DFT results

When ZnUO4 (space group Cmmm) is calculated with r²SCANh, the formation energy is -2.77 eV atom⁻¹. We ran HSEsol on SnBe7Cu16SrSi7Te32 (space group #35) and found that its formation energy is -0.28 eV atom⁻¹. When perovskite KMgF3 (space group Pm-3m) is calculated with r²SCAN+rVV10, the formation energy is -3.65 eV atom⁻¹. We ran r²SCAN+U on spinel MoLi2O4 and found that its formation energy is -2.23 eV atom⁻¹. As measured, MoLi2O4 (R-3) has a formation enthalpy of -1520 kJ/mol (298.15 K, National Bureau of Standards evaluation of thermochemical measurements). When KPtIn3 (space group P4/nmm) is calculated with r²SCAN+rVV10, the formation energy is -0.30 eV atom⁻¹. We ran r2SCAN meta-GGA on AlZnNa7Si3O12 (space group #1) and found that its formation energy is -2.48 eV atom⁻¹. When LaAl4C3N (space group P-1) is calculated with r2SCAN meta-GGA, the formation energy is -0.60 eV atom⁻¹. We ran HSE06 hybrid DFT on Tl2TiO5 (space group Pbam) and found that its formation energy is -1.57 eV atom⁻¹. When La3Pd4Ge4 (lanthanum palladium germanide) (space group #71) is calculated with r²SCAN+rVV10, the formation energy is -0.97 eV atom⁻¹. We ran r2SCAN meta-GGA on CaSi4O9 (space group #14) and found that its formation energy is -3.05 eV atom⁻¹. When LiMgRhSn (space group F-43m) is calculated with r²SCAN+rVV10, the formation energy is -0.55 eV atom⁻¹. We ran r2SCAN meta-GGA on Ti7C6 (space group R-3) and found that its formation energy is -0.99 eV atom⁻¹. When Rh2In3 (space group P-3m1) is calculated with GGA-PBEsol, the formation energy is -0.37 eV atom⁻¹. We ran r2SCAN meta-GGA on Sr2Sc2O5 (strontium scandium oxide) (space group #46) and found that its formation energy is -3.47 eV atom⁻¹. We ran HSE06+D3 on KH11C6O2 (space group #2) and found that its formation energy is -0.50 eV atom⁻¹. We ran r²SCAN+D4 on GaTiTeSeSCl (space group P-3m1) and found that its formation energy is -1.09 eV atom⁻¹. When MgZrAs2 (magnesium zirconium arsenide) (space group #141) is calculated with r2SCAN meta-GGA, the formation energy is -0.96 eV atom⁻¹. When Pt3Rh6Se16 (space group P3m1) is calculated with r²SCAN+rVV10, the formation energy is -0.44 eV atom⁻¹. When KNbN2 (potassium niobium nitride) (space group #33) is calculated with r2SCAN meta-GGA, the formation energy is -1.01 eV atom⁻¹. When WMoO6 (tungsten molybdenum oxide) (space group #11) is calculated with r²SCAN+rVV10, the formation energy is -2.13 eV atom⁻¹. When Mg2ReB4F (space group R-3m) is calculated with r2SCAN meta-GGA, the formation energy is -0.55 eV atom⁻¹. When Ca4CdO5 (calcium cadmium oxide) (space group #139) is calculated with r2SCAN meta-GGA, the formation energy is -2.83 eV atom⁻¹. We ran r2SCAN meta-GGA on KInH4 (potassium indium hydride) (space group #62) and found that its formation energy is -0.12 eV atom⁻¹. We ran r2SCAN meta-GGA on Ga3Na3Te2O12 (space group #3) and found that its formation energy is -1.65 eV atom⁻¹.